Relaxed structures from a DFT study of interstitial Pt in Dy2O3 (Ia-3)

They can include metastable forms and reference structures, such as a clean host or a free molecule. Learned potentials proposed many of the starting structures, and made any amorphous part.

A periodic cell (Dy32O48Pt, charge -2), relaxed in r2SCAN with forces of up to 0.18 eV/Å left:
81
Lattice="0 0 -10.5989 0 10.5989 0 10.5989 0 0" pbc="T T T"
Dy 5.185 -0.001 -10.578
Dy 7.912 2.393 -10.587
O 3.745 1.39 -9.568
O 9.041 9.25 -9.568
O 6.79 3.968 -9.515
O 1.501 6.713 -9.401
O 9.496 1.532 -9.251
O 1.05 3.853 -9.307
O 9.22 6.373 -9.169
O 6.345 6.817 -9.229
O 4.228 9.106 -9.245
O 6.619 1.065 -9.105
O 3.914 4.254 -9.132
O 1.305 9.572 -9.14
Dy 5.269 2.68 -8.303
Dy 10.565 7.944 -8.319
Dy 8.251 0.022 -7.98
Dy 2.31 5.309 -7.977
Dy 7.613 5.353 -7.971
Dy 2.961 10.579 -8.031
Dy 10.577 2.704 -7.71
Dy 5.299 7.985 -7.64
O 1.394 1.126 -6.933
O 9.186 4.242 -6.868
O 3.953 6.357 -6.839
O 6.658 9.589 -6.79
O 4.238 1.505 -6.714
O 6.316 3.843 -6.69
O 1.003 6.818 -6.705
O 9.524 9.12 -6.698
O 9.122 1.388 -6.41
O 1.458 3.937 -6.425
O 3.782 9.24 -6.405
O 6.822 6.731 -6.332
Dy 0.125 0.013 -5.51
Dy 2.65 2.382 -5.353
Dy 10.56 5.296 -5.387
Dy 2.647 7.576 -5.36
Dy 5.234 0.021 -5.336
Dy 7.92 2.973 -5.341
Dy 5.29 5.344 -5.296
Dy 7.985 8.345 -5.248
O 6.656 1.461 -4.299
O 3.793 3.972 -4.328
O 9.131 6.67 -4.284
O 1.591 9.201 -4.317
O 1.446 6.178 -4.063
O 1.075 1.549 -4.046
O 9.499 3.797 -3.999
O 4.245 6.836 -3.93
O 6.309 9.164 -3.936
O 3.896 1.096 -3.833
O 6.641 4.282 -3.839
Pt 9.57 10.018 -3.228
Dy 5.191 2.76 -3.034
Dy 0.231 7.651 -2.885
Dy 2.247 0.025 -2.706
Dy 8.262 5.31 -2.686
Dy 7.239 0.152 -2.57
Dy 2.89 5.422 -2.542
Dy 10.514 2.603 -2.388
Dy 5.28 7.959 -2.302
O 1.346 4.05 -1.613
O 3.876 9.587 -1.551
O 6.662 6.34 -1.531
O 9.048 1.134 -1.428
O 4.196 3.875 -1.383
O 1.479 6.675 -1.432
O 9.393 6.799 -1.422
O 0.993 9.249 -1.416
O 6.179 1.643 -1.306
O 1.416 1.365 -1.075
O 9.089 3.961 -1.104
O 4.006 6.741 -0.967
O 6.673 9.259 -0.995
Dy 0.139 5.433 -0.191
Dy 10.522 0.007 -0.058
Dy 2.594 2.979 -0.062
Dy 2.509 8.186 -0.149
Dy 5.312 5.311 -0.011
Dy 7.92 7.632 -0.043

A periodic cell (Dy32O48Pt, charge -3, atomic moments summing to 0.7 μB), relaxed in r2SCAN with forces of up to 0.21 eV/Å left:
81
Lattice="0 0 -10.5989 0 10.5989 0 10.5989 0 0" pbc="T T T"
Dy 5.256 0.047 -10.586
Dy 7.869 2.362 -10.574
Dy 2.591 2.996 -10.534
Dy 5.067 5.478 -10.357
Dy 2.749 8.207 -10.443
O 1.237 6.734 -9.689
O 8.941 9.35 -9.67
O 3.737 1.377 -9.544
O 6.716 3.975 -9.49
O 9.498 1.574 -9.227
O 0.992 3.871 -9.206
O 9.119 6.301 -9.233
O 6.454 6.84 -9.16
O 4.32 9.312 -9.155
O 1.359 9.666 -9.207
O 6.611 1.104 -9.111
O 3.78 6.766 -9.101
O 3.812 4.117 -8.981
Dy 10.433 8.061 -8.664
Dy 5.245 2.653 -8.25
Dy 2.329 5.515 -8.015
Dy 8.201 0.065 -7.941
Dy 7.645 5.332 -7.9
Dy 2.941 10.561 -7.908
Dy 5.104 7.815 -7.67
Dy 10.59 2.689 -7.585
O 1.35 1.084 -6.794
O 9.399 9.225 -6.793
O 6.63 9.575 -6.802
O 9.186 4.179 -6.728
O 4.221 1.473 -6.641
O 6.325 3.763 -6.634
O 3.814 6.261 -6.52
O 9.094 1.365 -6.319
O 1.463 3.934 -6.288
O 6.692 6.636 -6.331
Pt 0.419 7.494 -6.332
O 3.823 9.216 -6.279
Dy 7.952 8.219 -5.384
Dy 0.058 10.477 -5.376
Dy 2.615 2.297 -5.282
Dy 7.907 2.94 -5.275
Dy 5.267 5.247 -5.254
Dy 5.306 10.564 -5.312
Dy 10.574 5.167 -5.168
Dy 2.763 7.681 -5.114
O 6.751 1.347 -4.225
O 3.767 3.868 -4.202
O 8.944 6.612 -4.104
O 1.546 9.256 -4.077
O 1.007 1.485 -3.925
O 9.419 3.743 -3.853
O 6.333 9.066 -3.944
O 9.211 9.532 -3.863
O 3.9 1.017 -3.761
O 4.336 6.698 -3.838
O 6.603 4.185 -3.745
O 1.349 6.311 -3.679
Dy 10.558 7.923 -2.972
Dy 5.239 2.63 -2.93
Dy 7.596 10.573 -2.678
Dy 2.279 0.002 -2.559
Dy 2.974 5.257 -2.61
Dy 8.152 5.277 -2.585
Dy 10.545 2.628 -2.315
Dy 5.269 7.948 -2.293
O 9.167 1.062 -1.518
O 1.315 4.211 -1.5
O 6.337 1.506 -1.372
O 6.561 6.351 -1.413
O 9.469 6.788 -1.373
O 3.895 9.551 -1.439
O 4.197 3.801 -1.278
O 0.928 9.12 -1.344
O 3.729 6.703 -1.172
O 6.74 9.253 -1.08
O 1.435 1.407 -1.02
O 9.035 3.903 -1.041
Dy 10.558 0.055 -0.04
Dy 10.518 5.272 -0.032
Dy 7.854 7.603 -0.04

A periodic cell (Dy32O48Pt, charge -4), relaxed in r2SCAN with forces of up to 0.28 eV/Å left:
81
Lattice="0 0 -10.5989 0 10.5989 0 10.5989 0 0" pbc="T T T"
Dy 5.259 0.052 -10.58
Dy 7.865 2.372 -10.571
Dy 2.591 3.002 -10.527
Dy 2.748 8.215 -10.437
Dy 5.069 5.482 -10.342
O 1.233 6.747 -9.709
O 8.93 9.357 -9.676
O 3.739 1.381 -9.546
O 6.726 3.985 -9.483
O 9.109 6.292 -9.277
O 9.494 1.579 -9.233
O 0.985 3.872 -9.209
O 4.327 9.314 -9.15
O 1.369 9.706 -9.238
O 6.608 1.115 -9.108
O 3.779 6.769 -9.102
O 6.456 6.845 -9.148
O 3.804 4.125 -8.97
Dy 10.431 8.066 -8.666
Dy 5.245 2.667 -8.248
Dy 2.298 5.551 -7.993
Dy 8.202 0.071 -7.94
Dy 7.698 5.369 -7.863
Dy 2.932 10.542 -7.899
Dy 5.099 7.809 -7.66
Dy 10.593 2.685 -7.585
O 1.358 1.087 -6.795
O 9.415 9.266 -6.806
O 6.639 9.565 -6.81
O 9.181 4.128 -6.723
O 4.229 1.471 -6.639
O 6.324 3.765 -6.629
O 3.81 6.261 -6.517
Pt 0.392 7.416 -6.378
O 9.091 1.361 -6.319
O 1.468 3.927 -6.294
O 6.668 6.635 -6.319
O 3.838 9.22 -6.27
Dy 8.014 8.176 -5.431
Dy 0.079 10.447 -5.4
Dy 2.615 2.294 -5.281
Dy 7.904 2.932 -5.275
Dy 5.255 5.248 -5.252
Dy 5.326 10.549 -5.313
Dy 10.576 5.157 -5.161
Dy 2.739 7.727 -5.121
O 6.75 1.34 -4.217
O 3.765 3.857 -4.199
O 8.931 6.606 -4.06
O 1.552 9.261 -4.061
O 1.015 1.484 -3.923
O 6.348 9.057 -3.946
O 9.22 9.523 -3.876
O 3.907 1.01 -3.759
O 9.386 3.73 -3.842
O 4.336 6.678 -3.832
O 6.588 4.179 -3.739
O 1.349 6.319 -3.675
Dy 10.556 7.918 -2.975
Dy 5.237 2.625 -2.923
Dy 7.602 10.561 -2.688
Dy 2.285 0.011 -2.553
Dy 2.975 5.263 -2.615
Dy 8.137 5.269 -2.576
Dy 10.547 2.634 -2.326
Dy 5.263 7.95 -2.308
O 9.167 1.066 -1.53
O 1.318 4.211 -1.502
O 6.34 1.507 -1.368
O 6.551 6.355 -1.406
O 9.467 6.794 -1.374
O 3.895 9.556 -1.427
O 4.199 3.805 -1.273
O 0.921 9.126 -1.35
O 3.726 6.707 -1.168
O 6.737 9.255 -1.086
O 1.431 1.415 -1.018
O 9.04 3.9 -1.037
Dy 10.552 0.057 -0.045
Dy 10.518 5.278 -0.038
Dy 7.851 7.602 -0.038

A periodic cell (Dy32O48Pt, charge -4), relaxed in r2SCAN with forces of up to 0.26 eV/Å left:
81
Lattice="0 0 -10.5989 0 10.5989 0 10.5989 0 0" pbc="T T T"
Dy 5.162 0.012 -10.562
Dy 7.919 2.387 -10.575
O 3.711 1.398 -9.554
O 6.801 3.984 -9.498
O 9.029 9.222 -9.511
O 1.497 6.709 -9.392
O 9.504 1.509 -9.273
O 1.072 3.843 -9.316
O 9.231 6.369 -9.18
O 6.359 6.837 -9.242
O 4.214 9.109 -9.227
O 1.284 9.551 -9.163
O 6.61 1.071 -9.085
O 3.923 4.259 -9.139
Dy 5.274 2.687 -8.298
Dy 10.561 7.95 -8.303
Dy 8.26 0.017 -7.968
Dy 2.32 5.314 -7.983
Dy 7.63 5.379 -7.966
Dy 2.912 10.575 -8.026
Dy 10.576 2.692 -7.73
Dy 5.322 7.994 -7.637
O 1.413 1.2 -6.945
O 9.194 4.251 -6.869
O 3.968 6.358 -6.839
O 6.659 9.593 -6.782
O 4.245 1.499 -6.738
O 6.325 3.837 -6.681
O 1.018 6.823 -6.703
O 9.525 9.124 -6.657
O 9.132 1.411 -6.495
O 1.466 3.971 -6.436
O 3.779 9.238 -6.414
O 6.833 6.747 -6.317
Dy 0.138 0.001 -5.452
Dy 2.675 2.419 -5.386
Dy 10.565 5.311 -5.382
Dy 5.229 0.032 -5.348
Dy 7.97 2.904 -5.316
Dy 5.324 5.352 -5.292
Dy 2.647 7.583 -5.35
Dy 8.01 8.39 -5.161
O 6.593 1.482 -4.327
O 3.812 3.998 -4.325
O 9.127 6.661 -4.305
O 1.599 9.207 -4.314
O 1.211 1.611 -4.062
O 1.437 6.203 -4.055
O 9.521 3.82 -4.011
O 4.244 6.832 -3.923
O 6.233 9.186 -3.932
O 3.917 1.1 -3.835
O 6.651 4.272 -3.838
Pt 9.467 10.053 -3.207
Dy 5.193 2.757 -3.037
Dy 0.188 7.711 -2.824
Dy 2.254 0.041 -2.713
Dy 8.281 5.288 -2.697
Dy 7.202 0.128 -2.561
Dy 10.46 2.501 -2.458
Dy 2.865 5.417 -2.542
Dy 5.279 7.965 -2.288
O 1.332 4.016 -1.65
O 3.89 9.607 -1.551
O 6.673 6.332 -1.546
O 9.006 1.149 -1.387
O 4.189 3.882 -1.379
O 1.487 6.661 -1.407
O 9.43 6.674 -1.416
O 1.11 9.233 -1.417
O 6.156 1.658 -1.284
O 1.379 1.343 -1.088
O 9.079 3.921 -1.119
O 4.017 6.737 -0.958
O 6.578 9.243 -0.917
Dy 0.155 5.392 -0.2
Dy 10.42 10.504 -0.176
Dy 2.565 2.955 -0.092
Dy 7.978 7.679 -0.145
Dy 2.526 8.184 -0.13
Dy 5.333 5.32 -0.01

A periodic cell (Dy32O48Pt, charge -4, atomic moments summing to 1.4 μB), relaxed in r2SCAN with forces of up to 0.15 eV/Å left:
81
Lattice="0 0 -10.5989 0 10.5989 0 10.5989 0 0" pbc="T T T"
Dy 5.266 0.046 -10.578
Dy 7.873 2.361 -10.57
Dy 2.583 2.997 -10.522
Dy 2.753 8.212 -10.455
Dy 5.065 5.482 -10.348
O 1.245 6.732 -9.746
O 8.923 9.36 -9.695
O 3.736 1.373 -9.543
O 6.716 3.979 -9.491
O 9.117 6.292 -9.255
O 9.499 1.581 -9.225
O 0.984 3.873 -9.199
O 6.456 6.846 -9.161
O 4.329 9.312 -9.151
O 1.367 9.669 -9.225
O 6.603 1.119 -9.114
O 3.779 6.77 -9.099
O 3.815 4.112 -8.983
Dy 10.448 8.044 -8.702
Dy 5.24 2.656 -8.244
Dy 2.307 5.528 -8.02
Dy 8.204 0.072 -7.946
Dy 7.65 5.338 -7.904
Dy 2.94 10.55 -7.905
Dy 5.107 7.813 -7.658
Dy 10.589 2.684 -7.566
O 9.405 9.247 -6.88
O 1.357 1.076 -6.789
O 6.63 9.578 -6.808
O 9.172 4.174 -6.729
O 4.221 1.468 -6.639
O 6.324 3.766 -6.632
O 3.807 6.247 -6.52
O 9.095 1.365 -6.315
O 1.454 3.94 -6.278
O 6.698 6.642 -6.338
Pt 0.37 7.543 -6.279
O 3.826 9.209 -6.283
Dy 8.023 8.206 -5.397
Dy 0.082 10.405 -5.373
Dy 2.607 2.298 -5.277
Dy 7.914 2.935 -5.274
Dy 5.273 5.261 -5.253
Dy 5.31 10.543 -5.312
Dy 10.549 5.207 -5.17
Dy 2.724 7.676 -5.114
O 6.744 1.347 -4.227
O 3.774 3.867 -4.204
O 8.849 6.588 -4.071
O 1.645 9.294 -4.028
O 1.024 1.488 -3.914
O 6.338 9.065 -3.943
O 3.913 1.024 -3.759
O 9.413 3.737 -3.849
O 4.331 6.695 -3.836
O 9.201 9.578 -3.842
O 6.594 4.175 -3.743
O 1.348 6.269 -3.628
Dy 10.563 7.925 -3.026
Dy 5.238 2.627 -2.931
Dy 7.587 10.573 -2.683
Dy 2.981 5.253 -2.607
Dy 8.134 5.262 -2.569
Dy 2.305 0.024 -2.532
Dy 10.547 2.624 -2.322
Dy 5.269 7.948 -2.304
O 9.158 1.069 -1.516
O 1.325 4.192 -1.494
O 6.333 1.512 -1.365
O 6.547 6.347 -1.405
O 9.463 6.788 -1.386
O 0.93 9.129 -1.353
O 3.912 9.552 -1.427
O 4.201 3.793 -1.268
O 3.737 6.703 -1.17
O 6.736 9.251 -1.084
O 1.42 1.416 -0.998
O 9.042 3.891 -1.034
Dy 10.548 0.045 -0.051
Dy 10.522 5.272 -0.055
Dy 7.859 7.605 -0.05

A periodic cell (Dy32O48Pt, charge -1, atomic moments summing to 0.9 μB), relaxed in r2SCAN with forces of up to 0.11 eV/Å left:
81
Lattice="0 0 -10.5989 0 10.5989 0 10.5989 0 0" pbc="T T T"
Dy 10.582 0.013 -10.583
Dy 5.188 10.587 -10.592
O 3.752 1.384 -9.574
O 6.81 3.933 -9.546
O 9.056 9.257 -9.55
O 1.491 6.719 -9.392
O 9.49 1.54 -9.278
O 1.054 3.852 -9.306
O 9.219 6.377 -9.154
O 6.34 6.806 -9.232
O 4.218 9.105 -9.249
O 6.621 1.058 -9.13
O 3.921 4.257 -9.128
O 1.31 9.568 -9.12
Dy 5.271 2.674 -8.314
Dy 10.562 7.943 -8.296
Dy 8.232 0.024 -7.987
Dy 2.307 5.309 -7.973
Dy 7.606 5.334 -7.993
Dy 2.963 10.584 -8.024
Dy 10.564 2.726 -7.719
Dy 5.265 7.969 -7.659
O 1.372 1.124 -6.929
O 9.178 4.254 -6.864
O 3.925 6.368 -6.823
O 6.636 9.565 -6.822
O 4.237 1.502 -6.723
O 6.306 3.845 -6.701
O 0.998 6.821 -6.695
O 9.507 9.131 -6.642
O 9.099 1.401 -6.423
O 1.444 3.94 -6.423
O 3.76 9.247 -6.389
O 6.811 6.716 -6.349
Dy 0.09 0.076 -5.517
Dy 5.232 0.023 -5.358
Dy 2.653 2.389 -5.364
Dy 10.556 5.31 -5.383
Dy 2.619 7.594 -5.352
Dy 7.91 2.993 -5.345
Dy 5.264 5.337 -5.303
Dy 7.921 8.277 -5.322
O 6.665 1.446 -4.319
O 3.785 3.971 -4.322
O 9.132 6.73 -4.257
O 1.454 9.203 -4.297
O 1.085 1.562 -4.049
O 9.502 3.818 -4
O 1.435 6.189 -4.048
O 6.361 9.14 -3.962
O 4.233 6.847 -3.935
O 3.9 1.081 -3.85
O 6.636 4.286 -3.846
Dy 5.197 2.751 -3.044
Pt 9.753 10.219 -2.983
Dy 0.231 7.645 -2.839
Dy 2.266 0.031 -2.699
Dy 8.259 5.308 -2.679
Dy 7.237 0.113 -2.621
Dy 2.894 5.421 -2.544
Dy 10.554 2.645 -2.402
Dy 5.286 7.941 -2.306
O 1.361 4.06 -1.601
O 3.882 9.574 -1.566
O 9.086 1.044 -1.516
O 6.667 6.338 -1.527
O 6.205 1.595 -1.353
O 4.213 3.862 -1.389
O 1.479 6.673 -1.42
O 9.387 6.786 -1.403
O 0.996 9.253 -1.397
O 1.434 1.368 -1.076
O 9.094 3.922 -1.12
O 4.012 6.736 -0.968
O 6.684 9.252 -1.016
Dy 0.14 5.433 -0.171
Dy 2.611 2.983 -0.054
Dy 2.523 8.174 -0.139
Dy 7.904 2.367 -0.023
Dy 5.318 5.302 -0.02
Dy 7.92 7.637 -0.029

A periodic cell (Dy32O48Pt, charge -2), relaxed in r2SCAN with forces of up to 0.13 eV/Å left:
81
Lattice="0 0 -10.5989 0 10.5989 0 10.5989 0 0" pbc="T T T"
Dy 5.181 -0.001 -10.577
Dy 7.911 2.388 -10.591
O 3.744 1.392 -9.566
O 9.04 9.251 -9.561
O 6.792 3.966 -9.516
O 1.499 6.715 -9.403
O 1.049 3.852 -9.306
O 9.494 1.531 -9.249
O 9.221 6.373 -9.168
O 6.35 6.817 -9.232
O 4.228 9.102 -9.245
O 6.618 1.065 -9.105
O 3.915 4.255 -9.134
O 1.303 9.573 -9.146
Dy 5.268 2.68 -8.303
Dy 10.564 7.947 -8.319
Dy 8.249 0.023 -7.976
Dy 2.309 5.307 -7.98
Dy 7.614 5.352 -7.974
Dy 2.96 10.578 -8.033
Dy 10.578 2.697 -7.706
Dy 5.3 7.982 -7.642
O 1.391 1.116 -6.923
O 9.185 4.239 -6.869
O 3.956 6.354 -6.845
O 6.658 9.584 -6.791
O 4.236 1.503 -6.715
O 6.316 3.842 -6.691
O 1.002 6.816 -6.708
O 9.521 9.117 -6.684
O 9.119 1.386 -6.406
O 1.458 3.935 -6.427
O 3.786 9.238 -6.412
O 6.829 6.73 -6.329
Dy 0.114 0.006 -5.487
Dy 2.649 2.382 -5.354
Dy 10.561 5.293 -5.389
Dy 2.651 7.573 -5.365
Dy 5.233 0.019 -5.342
Dy 7.92 2.972 -5.342
Dy 5.289 5.342 -5.299
Dy 7.975 8.34 -5.249
O 6.652 1.46 -4.305
O 3.791 3.974 -4.327
O 9.134 6.677 -4.286
O 1.608 9.203 -4.327
O 1.446 6.179 -4.069
O 1.08 1.553 -4.043
O 9.499 3.798 -4
O 4.246 6.835 -3.928
O 6.313 9.162 -3.937
O 3.896 1.092 -3.837
O 6.641 4.282 -3.839
Pt 9.598 10.051 -3.175
Dy 5.19 2.758 -3.036
Dy 0.226 7.659 -2.894
Dy 2.246 0.025 -2.705
Dy 8.265 5.309 -2.686
Dy 7.237 0.145 -2.581
Dy 2.885 5.423 -2.544
Dy 10.515 2.604 -2.39
Dy 5.279 7.956 -2.3
O 1.345 4.05 -1.612
O 3.875 9.587 -1.553
O 6.663 6.339 -1.533
O 9.05 1.138 -1.427
O 4.198 3.878 -1.385
O 1.479 6.681 -1.437
O 9.393 6.8 -1.425
O 0.983 9.252 -1.423
O 6.177 1.639 -1.311
O 1.417 1.366 -1.069
O 9.088 3.961 -1.105
O 4.007 6.743 -0.962
O 6.669 9.258 -0.994
Dy 0.14 5.438 -0.195
Dy 2.507 8.188 -0.152
Dy 10.521 0.011 -0.053
Dy 2.594 2.981 -0.06
Dy 5.314 5.312 -0.012
Dy 7.923 7.636 -0.045

A periodic cell (Dy32O48Pt, charge -3, atomic moments summing to 0.7 μB), relaxed in r2SCAN with forces of up to 0.21 eV/Å left:
81
Lattice="0 0 -10.5989 0 10.5989 0 10.5989 0 0" pbc="T T T"
Dy 5.17 0.006 -10.569
Dy 7.916 2.387 -10.581
O 3.728 1.397 -9.561
O 6.797 3.976 -9.508
O 9.031 9.233 -9.532
O 1.495 6.71 -9.395
O 9.504 1.515 -9.263
O 1.062 3.847 -9.311
O 9.225 6.371 -9.173
O 6.357 6.83 -9.24
O 4.221 9.106 -9.236
O 1.291 9.562 -9.151
O 6.615 1.068 -9.095
O 3.919 4.258 -9.139
Dy 5.272 2.684 -8.302
Dy 10.56 7.948 -8.31
Dy 8.256 0.02 -7.971
Dy 2.318 5.311 -7.98
Dy 7.62 5.367 -7.97
Dy 2.937 10.581 -8.033
Dy 10.578 2.694 -7.719
Dy 5.311 7.99 -7.64
O 1.404 1.16 -6.934
O 9.19 4.247 -6.87
O 3.963 6.359 -6.841
O 6.661 9.588 -6.786
O 4.246 1.5 -6.729
O 6.32 3.843 -6.686
O 1.01 6.821 -6.705
O 9.526 9.123 -6.667
O 9.127 1.401 -6.452
O 1.461 3.955 -6.433
O 3.779 9.239 -6.415
O 6.834 6.741 -6.323
Dy 0.124 0.018 -5.46
Dy 2.669 2.406 -5.374
Dy 10.563 5.303 -5.382
Dy 2.647 7.58 -5.356
Dy 5.232 0.026 -5.346
Dy 7.941 2.941 -5.334
Dy 5.307 5.351 -5.294
Dy 7.993 8.366 -5.203
O 6.624 1.47 -4.315
O 3.804 3.989 -4.325
O 9.129 6.668 -4.291
O 1.602 9.212 -4.326
O 1.166 1.594 -4.055
O 1.438 6.196 -4.059
O 9.507 3.807 -4.008
O 4.241 6.834 -3.925
O 6.272 9.172 -3.933
O 3.913 1.095 -3.837
O 6.647 4.277 -3.84
Pt 9.514 10.047 -3.193
Dy 5.192 2.758 -3.036
Dy 0.203 7.687 -2.85
Dy 2.251 0.034 -2.71
Dy 8.275 5.294 -2.69
Dy 7.218 0.136 -2.571
Dy 2.87 5.419 -2.543
Dy 10.488 2.545 -2.429
Dy 5.275 7.959 -2.295
O 1.334 4.027 -1.634
O 3.886 9.597 -1.553
O 6.668 6.336 -1.543
O 9.025 1.144 -1.401
O 4.191 3.88 -1.384
O 1.481 6.667 -1.418
O 9.412 6.726 -1.415
O 1.067 9.239 -1.418
O 6.167 1.649 -1.297
O 1.393 1.351 -1.077
O 9.084 3.935 -1.113
O 4.012 6.738 -0.961
O 6.617 9.251 -0.956
Dy 0.147 5.411 -0.197
Dy 2.578 2.966 -0.079
Dy 7.949 7.655 -0.094
Dy 2.519 8.183 -0.138
Dy 10.464 10.545 -0.125
Dy 5.323 5.315 -0.013

A periodic cell (Dy64O96Pt, charge +4), relaxed in r2SCAN:
161
Lattice="-10.5989 -10.5989 0 -10.5989 0 -10.5989 0 -10.5989 -10.5989" pbc="T T T"
O -12.28 -12.041 -19.923
O -14.625 -14.218 -19.755
O -17.256 -16.904 -19.72
Dy -13.557 -16.143 -18.565
Pt -13.249 -13.248 -18.548
Dy -12.942 -10.354 -18.531
Dy -16.143 -13.266 -18.24
Dy -10.569 -7.927 -18.189
O -14.456 -11.873 -17.578
O -17.273 -14.902 -17.374
O -9.242 -9.593 -17.376
O -16.951 -19.687 -17.278
O -14.836 -17.392 -17.274
O -11.874 -12.279 -17.341
O -14.218 -14.456 -17.172
O -19.703 -17.285 -16.938
O -12.076 -9.225 -16.895
Dy -13.23 -18.237 -15.87
Dy -15.941 -15.966 -15.863
Dy -18.57 -13.608 -15.868
Dy -7.943 -8.3 -15.905
Dy -10.564 -10.556 -15.83
Dy -13.266 -12.941 -15.654
O -14.41 -19.817 -14.855
O -17.379 -17.262 -14.881
O -9.114 -11.966 -14.856
O -14.421 -9.241 -14.892
O -12.115 -14.55 -14.819
O -11.639 -17.396 -14.53
O -16.905 -14.421 -14.541
O -14.902 -12.075 -14.524
O -9.582 -9.118 -14.535
O -11.64 -6.794 -14.511
O -14.53 -16.94 -14.413
O -19.811 -14.858 -14.403
O -9.231 -14.858 -14.401
O -11.975 -11.661 -14.405
O -6.684 -9.539 -14.404
Dy -15.901 -18.56 -13.582
Dy -10.571 -13.268 -13.559
Dy -2.982 -10.579 -13.283
Dy -12.89 -5.33 -13.27
Dy -18.197 -15.892 -13.242
Dy -12.917 -15.918 -13.214
Dy -13.608 -10.569 -13.226
Dy -8.282 -10.596 -13.237
Dy -10.597 -18.536 -12.916
Dy -15.911 -13.252 -12.885
Dy -5.328 -13.229 -12.938
Dy -10.605 -7.955 -12.898
O -11.967 -20.155 -12.084
O -9.215 -16.958 -12.093
O -14.533 -14.849 -12.1
O -17.285 -11.639 -12.094
O -6.668 -11.639 -12.096
O -11.979 -9.546 -12.11
O -9.236 -6.317 -12.079
O -11.64 -14.414 -11.965
O -20.192 -12.076 -11.956
O -9.556 -12.088 -11.98
O -14.858 -9.104 -11.986
O -4.26 -9.101 -11.967
O -6.359 -6.794 -11.983
O -11.596 -3.823 -11.973
O -17.41 -14.519 -11.651
O -14.408 -11.965 -11.657
O -3.784 -11.947 -11.678
O -9.105 -9.215 -11.659
O -12.088 -17.279 -11.642
O -6.785 -14.53 -11.641
O -12.076 -6.657 -11.605
Dy -13.232 -2.957 -10.843
Dy -7.956 -18.197 -10.592
Dy -15.895 -15.892 -10.596
Dy -10.602 -15.895 -10.592
Dy -13.245 -13.584 -10.593
Dy -18.527 -12.889 -10.629
Dy -7.984 -12.916 -10.619
Dy -15.896 -10.602 -10.595
Dy -10.606 -10.602 -10.595
Dy -5.313 -10.586 -10.612
Dy -13.246 -8.313 -10.612
Dy -2.67 -8.26 -10.627
Dy -7.938 -7.616 -10.602
Dy -10.531 -5.335 -10.642
O -12.096 -11.965 -9.555
O -17.394 -9.212 -9.558
O -6.798 -9.231 -9.559
O -14.422 -6.673 -9.602
O -3.815 -6.665 -9.558
O -9.098 -14.532 -9.549
O -9.106 -3.923 -9.536
O -6.379 -12.115 -9.251
O -9.546 -17.409 -9.219
O -14.855 -14.401 -9.232
O -16.958 -12.089 -9.233
O -11.648 -9.098 -9.232
O -1.063 -9.105 -9.223
O -9.557 -6.785 -9.231
O -11.966 -14.854 -9.101
O -9.233 -11.64 -9.115
O -14.533 -9.54 -9.108
O -3.952 -9.52 -9.083
O -6.68 -6.342 -9.11
O -9.225 -0.997 -9.123
O -12.042 -4.025 -8.918
Dy -10.605 -13.245 -8.285
Dy -15.929 -7.971 -8.308
Dy -5.32 -7.915 -8.281
Dy -10.355 -2.632 -8.256
Dy -8.313 -15.911 -7.952
Dy -7.639 -10.57 -7.968
Dy -2.986 -5.294 -7.952
Dy -18.185 -10.586 -7.946
Dy -12.913 -10.605 -7.946
Dy -8.26 -5.328 -7.93
Dy -10.579 -7.983 -7.617
Dy -5.294 -2.653 -7.613
O -14.532 -11.643 -6.797
O -9.219 -9.556 -6.788
O -11.947 -6.378 -6.815
O -1.367 -6.358 -6.79
O -6.666 -4.258 -6.783
O -9.54 -14.408 -6.665
O -11.643 -12.096 -6.666
O -6.342 -9.113 -6.667
O -4.251 -6.8 -6.666
O -9.52 -3.783 -6.647
O -6.793 -11.975 -6.362
O -12.084 -9.233 -6.34
O -9.102 -6.667 -6.339
O -3.803 -3.933 -6.343
O -6.801 -1.366 -6.349
Dy -10.602 -15.895 -5.302
Dy -13.253 -12.913 -5.306
Dy -15.896 -10.602 -5.306
Dy -10.603 -10.605 -5.302
Dy -5.368 -10.563 -5.257
Dy -7.961 -8.282 -5.296
Dy -2.654 -7.585 -5.286
Dy -10.586 -5.312 -5.287
Dy -5.293 -5.296 -5.303
Dy -7.915 -2.982 -5.279
O -9.088 -11.978 -4.247
O -6.794 -6.683 -4.239
O -1.491 -3.933 -4.24
O -9.539 -9.104 -3.915
O -6.343 -3.81 -3.919
O -4.259 -1.484 -3.933
O -11.965 -11.648 -3.798
O -6.663 -9.581 -3.819
O -3.92 -6.352 -3.788
Dy -10.586 -13.245 -3.013
Dy -5.293 -7.943 -3.001
Dy -8.301 -10.605 -2.656
Dy -7.617 -5.302 -2.662
O -3.924 -4.237 -1.494
O -6.317 -6.78 -1.363
O -9.119 -9.235 -1.017
Dy -5.335 -5.342 -0.068
Dy -10.557 -10.531 -0.035
